Calculated properties

ordered Hf0.5Ti0.5SiO4 [No. 1] by DFT (PBE) → density 2.904 g/cm³, mean distance to the nearest neighbour 1.715 Å, lattice constant b 5.343 Å, lattice constant c 9.541 Å, mean distance from Ti to its 4 nearest neighbours 1.814 Å, mean distance from Hf to its 4 nearest neighbours 1.944 Å
OPb, neutral missing O atom (VO) in a sheet, periodic cell with 36 atoms by DFT (PBE) → height between the outermost atoms 2.581 Å, mean outward shift of the defect site's first shell of neighbours -0.098 Å, largest shift of a host atom 0.108 Å
BaLaBiCl8 [C2] by PBE0@PBE → calculated band gap 5.21 eV
BiCl2CuS [No. 63] by r²SCAN+D3(BJ) → calculated band gap 0.82 eV; vs expt.: optical gap 1.25 eV (at an unstated temperature, by diffuse reflectance, on a polycrystalline sample)
AlN, neutral Al-on-N antisite (AlN), periodic cell with 36 atoms by DFT (PBE) → net spin moment of the cell 2 μB, largest spin moment on one atom 0.245 μB
AlCuO6Si2 [No. 15] by DFT (PBEsol) → calculated widest gap near the Fermi level 2.618 eV, calculated gap between filled and empty levels 2.618 eV
O3RuSr [No. 63] by DFT (PBE) → density of states within about 0.4 eV of the Fermi level 0.688 states/eV per atom
MoTe2 [No. 11], nanosheet, thickness of 2 layers by PBE+D3(BJ) → work function 4.43 eV; vs expt.: MoTe2 (1T' (monoclinic), P21/m): work function 4.5 eV (film, UPS)
NbCo2Al [P4/mmm], (110) surface, 4.0 Å film by DFT (PBE) → mean distance to the nearest neighbour 2.476 Å, distance between the film's outermost nuclei 2.355 Å, shortest distance between two atoms 2.459 Å
ordered Ca2TiSi0.5Ge0.5O6 [No. 139] by DFT (PBEsol) (remark: doubtful) → hole mass (harmonic mean over directions) 1.061 m_e
ordered Sc0.75Al0.25N [No. 12] by HSEsol → calculated band gap 1.31 eV
Cu3Ti-type Cu3Sn, (100) surface plane, film thickness 8.5 Å by LDA (VWN) (remark: doubtful: it includes the strain energy of another functional's geometry) → surface energy 1.26 J/m2
Fe3Ni5Pt4 [No. 10], neutral Fe-on-Ni antisite (FeNi) (next to 4 Fe, 6 Ni and 2 Pt), periodic cell with 24 atoms by DFT (PBEsol) → density of states within about 0.4 eV of the Fermi level 0.903 states/eV per atom, spin polarisation near the Fermi level -44.62 %, net spin moment of the cell 29.76 μB, largest spin moment on one atom 3.027 μB
zinc blende Si0.5Ge0.5, (110) surface plane, d_slab = 3.9 Å, hydrogen termination by DFT (r2SCAN) → distance between the film's outermost nuclei other than H 1.919 Å, shortest distance between two atoms other than H 2.378 Å
InN3ScY [No. 107], neutral missing Sc atom (VSc), periodic cell with 30 atoms by AM05 (remark: doubtful: the moment doesn't fit the electron count, so bands are partly filled on this k-mesh) → net spin moment of the cell 2.423 μB, largest spin moment on one atom 0.205 μB
hcp Zn [P63/mmc], (10-10) surface, 13.7 Å film by RPBE → density of states within about 0.4 eV of the Fermi level 0.282 states/eV per atom
zinc-blende BP [F-43m], (110) surface, 11.3 Å film by DFT (PBE) → surface energy 1.96 J/m2
NiRuSi2 [No. 4], neutral missing Ru atom (VRu), 32-atom cell, chemical potentials of the pure elements by r²SCAN+rVV10 (remark: doubtful: it includes the strain energy of another functional's geometry) → defect formation energy 2.35 eV
LaTe3 [No. 63], nanosheet, thickness 1 layer by DFT (LDA) (remark: doubtful) → density of states within about 0.2 eV of the Fermi level 0.240 states/eV per atom
PdSb2 [Pa-3], (001) surface, 9.8 Å film by DFT (PBE) → density of states within about 0.2 eV of the Fermi level 0.426 states/eV per atom
Hf2S4Se2Zr [No. 12] by vdW-DF-cx (remark: doubtful) → mean electron mass 0.57 m_e
antifluorite Mg2Pb by DFT (PBEsol) (remark: doubtful) → density of states within about 0.2 eV of the Fermi level 0.116 states/eV per atom
CaClPSr [No. 123] by DFT (r2SCAN) → lattice constant a 4.345 Å, lattice constant c 5.757 Å, density 2.966 g/cm³, mean distance to the nearest neighbour 2.878 Å, shortest distance between two atoms 2.878 Å
CGe5Si5Sn [No. 6] by GFN1-xTB (tight binding) → volume 21.5 Å³/atom
Co3Pd [No. 44], (100) surface plane, film thickness 7.7 Å by DFT (PBE) (remark: doubtful: it includes the strain energy of another functional's geometry) → surface energy 2.04 J/m2
Ni2PtFe3 [C2/m] by PET-OMat-S (machine-learned potential) → bulk modulus 163 GPa
C [No. 148], (10-11) surface plane, d_slab = 10.2 Å, hydrogen termination by HSE06@PBE → electron affinity 0.77 eV
AlIn2P2Sb [No. 44], neutral In-on-Al antisite (InAl), 30-atom cell, chemical potentials of the pure elements by DFT (PBEsol) → defect formation energy 0.37 eV
Bi2GeSe2Te2 [No. 160], nanosheet, thickness 1 layer by DFT (LDA) → cleavage energy 0.34 J/m2
Co3Ni3Sb2 [No. 99], Cu substitutional on Ni (CuNi) (next to 4 Co, 4 Ni and 4 Sb), x_Cu = 8.33% by DFT (PBEsol) (remark: doubtful: the average over energy may be far from the value at the Fermi level itself, and can even change the other way) → spin polarisation near the Fermi level -12.94 %
AgAl4Ni3 [No. 166] by DFT (PBE) → volume 13.6 Å³/atom
D023-Ga3Zr [No. 139], (100) surface plane, film thickness 6.0 Å by DFT (PBE) → surface energy 1.29 J/m2